First-principles data

At the MVS level, Ca₂Sr₂SiGe (Imma, No. 74) ((001)-plane biaxial strain: +3%) shows a theoretical electronic band gap of 1.18 eV.

According to HSE06, BiCd₂Ag₃O₆ (C2/m, No. 12) (remark: doubtful) has a theoretical electronic band gap of 0.84 eV.

At the HSE06+D3 level, zinc indium selenide (ZnIn₂Se₄) (R3m, No. 160) ((0001)-plane biaxial strain: +1%) shows a theoretical electronic band gap of 0.79 eV. In experiments on unstrained ZnIn2Se4 (I-4), the band gap is 1.82 eV.

According to HSE06+D3(BJ), InSbSeTe₂ (R3m, No. 160) has a theoretical electronic band gap of 0.54 eV.